First-principles data

compound & space group & case & theory & result & experiment \\
\hline
melilite-type La$_2$Si$_3$N$_4$O$_3$ & - & - & r²SCAN & m$_e$* 1.06 mₑ & - \\
WC-type NbN & P-6m2 & -1% uniaxial strain along [0001] & MACE-MPA-0 (machine-learned potential) & cell volume per atom 10.9 Å³/atom & unstrained NbN (P-6m2): volume 10.44 Å³/atom (diffraction) \\